Calculated properties

compound & space group & system & measured & functional & remark & result \\
\hline
Hf7ZrC4N4 & Fmm2 & neutral Hf vacancy (site 4 of 5), 32-atom cell & - & GGA-PBEsol & - & density of states within about 0.4 eV of the Fermi level 0.163 states/eV per atom \\
Mo1 Re1 S4 & Cm, #8 & - & - & optB86b-vdW & doubtful: it includes the strain energy of another functional's geometry & formation energy -0.7 eV/atom \\
S1 Se1 Sn1 & P3m1, #156 & isolated sheet, N = 2 layers & S1 Se1 Sn1 (alloy, P-3m1): band gap = 1.59 eV (nanostructure, diffuse reflectance) & BLYP+D3 & - & theoretical band gap 0.8 eV \\
Mn1 O6 Sr2 Ti1 & P4/mmm, #123 & - & - & SevenNet-l3i5+D3(BJ) (machine-learned potential) & not the ground state & bulk modulus 135 GPa \\
α-GeSe & Pnma & sheet, 2 layers & - & GGA-PBE & doubtful & electron effective mass 0.16 m_e \\
Cd2 Hg1 Se1 Te2 & P3m1, #156 & (11$\bar{2}$0) slab, 4.5 Å thick film & - & GGA-PBEsol & - & surface energy 0.2 J/m2 \\
ordered Si$_{1.5}$Ge$_{1.5}$N$_4$ & Pm, #6 & Bi$_\text{Ge}$ center (site 1 of 3), substitution level 1/6 & - & GGA-PBEsol & - & lattice constant a 7.995 Å; lattice constant b 3.040 Å; lattice constant c 7.810 Å; mean distance from the doped site to its 4 nearest neighbours 2.132 Å; change in volume per atom 3.267 % \\
S2 Se2 Sn1 Zr1 & Cm, #8 & isolated sheet, N = 2 layers & - & r2SCAN+rVV10 & - & theoretical band gap 0.0 eV \\
Cu2SSe & P3m1 & neutral S vacancy (site 1 of 3), 36-atom cell, from the pure elements & - & PET-OMat-S (machine-learned potential) & - & formation energy 0.8 eV \\
Mg5ZnO6 & Cmmm & (010) surface, 12.7 Å film & - & GGA-PBEsol & - & mean distance to the nearest neighbour 2.098 Å; distance between the film's outermost nuclei 10.71 Å; shortest distance between two atoms 2.083 Å \\
pyrite-type PdAs$_2$ & - & - & a = 5.98 Å (pyrite), density = 7.93 g/cm³ (pyrite, single crystal, calculated from the measured unit cell) & GGA-PBE & - & lattice constant a 6.077 Å; density 7.584 g/cm³; mean distance to the nearest neighbour 2.484 Å; shortest distance between two atoms 2.458 Å \\
ordered Ta$_{0.5}$Nb$_{0.5}$C & - & thin (10$\bar{1}$0)-oriented layer, approximately 8 Å thick & - & GGA-PBEsol & - & density of states within about 0.2 eV of the Fermi level 0.393 states/eV per atom \\